We ran PBEsol on WTiO4 (Cmmm) (-1.5% (001) biaxial strain) and found that its a is 6.528 Å, its length of lattice vector b is 6.755 Å, its unit-cell parameter c is 2.878 Å, its mass per unit volume is 7.738 g/cm3, its average nearest-neighbor distance is 1.953 Å and its shortest Ti nearest-neighbour distance is 1.954 Å.
When alpha-BiI (C2/m) is calculated with rev-vdW-DF2, the a is 14.54 Å, the length of lattice vector b is 4.402 Å, the unit-cell parameter c is 20.13 Å, the mass per unit volume is 6.937 g/cm3, the average nearest-neighbor distance is 3.100 Å and the angle β between the conventional lattice vectors a and c is 92.76 degrees.
We ran PBE on ordered Zr0.4Ti0.6N (C2/m) (+1.2% axial strain in the [001] direction) and found that its a is 10.34 Å, its length of lattice vector b is 3.105 Å, its unit-cell parameter c is 7.721 Å, its mass per unit volume is 6.111 g/cm3, its average nearest-neighbor distance is 2.133 Å and its shortest Zr nearest-neighbour distance is 2.203 Å.
When unstrained MoP (WC-type hexagonal, P-6m2) is measured, a = 3.226 Å (single crystal, 300 K, single-crystal X-ray diffraction). When unstrained MoP (hexagonal, P-6m2) is measured, the density is 7.34 g/cm³ (298 K). When MoP (P-6m2) (+1% (0001) biaxial strain) is calculated with PBE, the a is 3.275 Å, the unit-cell parameter c is 3.177 Å, the mass per unit volume is 7.141 g/cm3, the average nearest-neighbor distance is 2.470 Å, the shortest Mo nearest-neighbour distance is 2.470 Å and the distance from molybdenum to the furthest atom in its first coordination sphere is 2.470 Å.
We ran rev-vdW-DF2 on ordered W0.5Mo0.5Te2 (P-6m2) and found that its a is 3.535 Å, its unit-cell parameter c is 14.09 Å, its mass per unit volume is 8.607 g/cm3, its average nearest-neighbor distance is 2.734 Å, its shortest Te nearest-neighbour distance is 2.731 Å and its distance from tellurium to the furthest atom in its first coordination sphere is 2.737 Å.
When ordered Ta0.5Nb0.5As0.25P0.75 (Pmm2) is calculated with r²SCAN, the a is 3.350 Å, the length of lattice vector b is 3.367 Å, the unit-cell parameter c is 11.52 Å, the mass per unit volume is 9.146 g/cm3, the average nearest-neighbor distance is 2.542 Å and the shortest Ta nearest-neighbour distance is 2.533 Å.
When BiCo7O12 (Im-3) is calculated with PBE+U, the a is 7.204 Å.
We ran PBEsol on ScGaO3 (R3c) and found that its a is 5.174 Å, its unit-cell parameter c is 13.73 Å, its mass per unit volume is 5.090 g/cm3 and its average nearest-neighbor distance is 1.960 Å.
We ran PBEsol on ordered InGa0.5Al0.5O3 (R3) (+2% axial strain in the [0001] direction) and found that its a is 5.182 Å, its unit-cell parameter c is 13.85 Å, its mass per unit volume is 6.533 g/cm3, its average nearest-neighbor distance is 1.959 Å, its shortest Al nearest-neighbour distance is 1.896 Å and its distance from aluminum to the furthest atom in its first coordination sphere is 2.009 Å.
In the lab, unstrained Ge3N4 (phase not stated) shows a density of 5.25 g/cm³ (300 K). In the lab, unstrained Ge3N4 (β, P63/m) shows a = 8.038, c = 3.074 Å. We ran PBE on beta-Ge3N4 (+1.6% axial strain in the [0001] direction) and found that its a is 8.104 Å, its unit-cell parameter c is 3.164 Å, its mass per unit volume is 5.056 g/cm3, its average nearest-neighbor distance is 1.857 Å, its shortest N nearest-neighbour distance is 1.852 Å and its distance from nitrogen to the furthest atom in its first coordination sphere is 1.869 Å.
When MnAgBr2 (R3m) is calculated with PBEsol, the a is 3.688 Å, the unit-cell parameter c is 24.90 Å, the mass per unit volume is 5.480 g/cm3 and the average nearest-neighbor distance is 2.516 Å.
When Mg2Co2Cd3 (P6_3/mmc) is calculated with PBE, the a is 8.140 Å and the unit-cell parameter c is 8.885 Å.